Computed values

crystal  space group  experiment  theory  result
tetragonal PbHgF3  I4/mmm  -  HSE06  calculated Eg^dir 3.76 eV
tetragonal Cs2CoSiO4  I-4  -  r2SCAN  calculated Eg^dir 2.19 eV
high-temperature clinoenstatite (MgSiO3)  C2/c  MgSiO3 (enstatite, Pbca): band gap = 8.8 eV (300 K, normal-incidence specular reflectance), density = 3.2 g/cm³ (approximate value)  HSE06  calculated Eg^dir 6.73 eV; density 3.08 g/cm3; energy relative to competing phases 8 meV/atom
tetragonal PbAl2Te4  I-4  -  HSE06  calculated Eg^dir 1.92 eV
monoclinic SrBe(OH)4  C2  -  HSE06  calculated Eg^dir 6.16 eV
rhombohedral NaEu(CO3)2  R-3  -  r2SCAN  calculated Eg^dir 0.34 eV
rhombohedral Na2Ca2NCl3  R-3m  -  r2SCAN  calculated Eg^dir 2.97 eV
tetragonal CuGaGeS4  I-4  -  HSE06  calculated Eg^dir 2.76 eV
orthorhombic Rb2CuSb  Cmcm  -  HSEsol  calculated Eg^dir 1.85 eV; density 4.20 g/cm3; energy relative to competing phases -15 meV/atom
NaScSi2O6  C2/c  -  r2SCAN  calculated Eg^dir 5.81 eV
cubic TaIrGe  F-43m  -  HSE06  calculated Eg^dir 2.48 eV
Li2MnS2  I212121  -  HSE06  calculated Eg^dir 3.91 eV
rhombohedral MgAl2S4  R-3m  MgAl2S4 (Pnma): band gap = 4.14 eV (single crystal, 300 K, optical energy gap)  r2SCAN  calculated Eg^dir 2.72 eV
monoclinic Tl2Pt3SeS3  Pm  -  HSE06  calculated Eg^dir 0.92 eV
tetragonal Cs2Hg3F6  I4/mmm  -  HSE06  calculated Eg^dir 2.93 eV
orthorhombic NaCdP  Pnma  -  HSE06  calculated Eg^dir 0.87 eV
rhombohedral AuScO2  R-3m  -  HSE06  calculated Eg^dir 2.95 eV
monoclinic IrTeI  P21/m  -  HSE06  calculated Eg^dir 1.53 eV
ramsdellite-type TiO2  -  density = 3.87 g/cm³ (TiO2-R (ramsdellite)); TiO2 (anatase, I41/amd): smallest direct gap = 3.5 eV  HSE06  calculated Eg^dir 4.27 eV; density 3.89 g/cm3; energy relative to competing phases 62 meV/atom
orthorhombic AgCoCl3  C2221  -  r2SCAN+rVV10  calculated Eg^dir 2.06 eV
Fe4O(BO3)3  P3  -  r2SCAN+U  calculated Eg^dir 1.17 eV
trigonal Ba4Ta2O9  P-3m1  -  HSE06  calculated Eg^dir 5.00 eV; density 6.95 g/cm3; energy relative to competing phases 37 meV/atom
monoclinic Ca2Lu2S5  Cm  -  r2SCAN+rVV10  calculated Eg^dir 1.53 eV
M'-YTaO4  -  YTaO4 (C2/c): band gap = 5.0 eV (transmittance)  HSE06  calculated Eg^dir 6.10 eV